Computed values

When Si0.8C0.2 (alloy, amorphous) is measured, the band gap is 2.0 eV (film, plasma-deposited from SiH4 and C2H4). According to LDA, Bi_{Si} (site 4 of 5) in monoclinic Si4C (space group #5) (substitution level 1/32) has a computed largest Eg near the Fermi energy of 0.308 eV and a computed ε(lowest unoccupied) − ε(highest occupied) of 0.000 eV.
According to HSE06, Al substituting for Ag (site 2 of 2) in Ag3PSe4 (space group Pmn21) (1 in 12) has a computed largest Eg near the Fermi energy of 1.153 eV and a computed ε(lowest unoccupied) − ε(highest occupied) of 1.153 eV.
As measured, undoped HgSe (F-43m) has a band gap of 0.0 eV (zero-gap material). According to revTPSS, Li_{Hg} in tiemannite (mercury selenide) (with 25% lithium) has a computed largest Eg near the Fermi energy of 0.430 eV and a computed ε(lowest unoccupied) − ε(highest occupied) of 0.000 eV.
At the HSE06 level, Ga4PAs2Sb (space group Amm2) shows a computed largest Eg near the Fermi energy of 0.539 eV and a computed ε(lowest unoccupied) − ε(highest occupied) of 0.539 eV.
When InGa4N5 (alloy, P63mc) is measured, the band gap is 2.58 eV (film, 51 nm, band-edge photoluminescence peak). At the RS-DDH level, a neutral Ga vacancy (site 2 of 2) in InGa4N5 (space group Imm2) (30-atom cell) (remark: doubtful) shows a computed largest Eg near the Fermi energy of 0.953 eV.
At the HSE06 level, Ge substituting for Al in CaAlSiO4F (space group C2/c) (1 in 6) shows a computed largest Eg near the Fermi energy of 3.551 eV, a computed ε(lowest unoccupied) − ε(highest occupied) of 1.558 eV, a net magnetic moment of the simulation cell (spin only) of 1 Bohr magnetons and a max. atomic spin moment ms of 0.314 Bohr magnetons.
In the lab, undoped GeO2 (rutile, P42/mnm) shows a band gap of 4.6 eV (single crystal, spectroscopic ellipsometry). According to HSE06, Co_{Ge} in alpha-cristobalite germanium dioxide (substitution level 1/8) has a computed largest Eg near the Fermi energy of 3.055 eV, a computed ε(lowest unoccupied) − ε(highest occupied) of 3.055 eV, a net magnetic moment of the simulation cell (spin only) of 5 Bohr magnetons and a max. atomic spin moment ms of 3.271 Bohr magnetons.
According to PBEsol, v_{Ga} (q = 0) in tetragonal Ga2Al3Sb5 (space group #119) (30 atoms per supercell) has a computed largest Eg near the Fermi energy of 0.570 eV and a computed ε(lowest unoccupied) − ε(highest occupied) of 0.000 eV.
According to evGW0@r²SCAN, a neutral Se vacancy (site 1 of 5) in Sc2Ge2Se5 (space group Cm) (36-atom cell) (remark: doubtful) has a computed largest Eg near the Fermi energy of 0.825 eV and a computed ε(lowest unoccupied) − ε(highest occupied) of 0.825 eV.
According to LDA, Ge_{Ga} (site 2 of 2) in tetragonal InGa2P3 (space group #115) (substitution level 1/16) has a computed largest Eg near the Fermi energy of 0.595 eV and a computed ε(lowest unoccupied) − ε(highest occupied) of 0.000 eV.
At the GW (G0W0@r²SCAN) level, Tl_{Cs} in trigonal Cs2CoS2F (space group #164) (substitution level 1/8) shows a computed largest Eg near the Fermi energy of 1.590 eV and a computed ε(lowest unoccupied) − ε(highest occupied) of 1.590 eV.
At the HSE06 level, a freestanding sheet of HfS2Cl2 shows a computed largest Eg near the Fermi energy of 2.835 eV and a computed ε(lowest unoccupied) − ε(highest occupied) of 2.835 eV.
At the HSE06 level, Sb substituting for Ca in CaTeO4 (space group P2/c) (1 in 8) shows a computed largest Eg near the Fermi energy of 2.510 eV and a computed ε(lowest unoccupied) − ε(highest occupied) of 0.000 eV.
In the lab, undoped Cu2ZnGeS4 (orthorhombic, Pmn21) shows a band gap of 2.2 eV. At the evGW0@r²SCAN level, C substituting for Ge in wurtzite-stannite Cu2ZnGeS4 (space group Pmn21) (1 in 4) shows a computed largest Eg near the Fermi energy of 1.489 eV and a computed ε(lowest unoccupied) − ε(highest occupied) of 1.489 eV.
At the HISS level, S_{I} in trigonal SrFeO6I (space group #149) (substitution level 1/6) (remark: not the ground state; doubtful: the run may have ended in a false, metastable or unconverged electronic or spin state) shows a computed largest Eg near the Fermi energy of 2.870 eV and a computed ε(lowest unoccupied) − ε(highest occupied) of 0.000 eV.
At the PBE0 level, monoclinic Ba3MoO6 (space group #12) shows a computed largest Eg near the Fermi energy of 4.061 eV and a computed ε(lowest unoccupied) − ε(highest occupied) of 4.061 eV.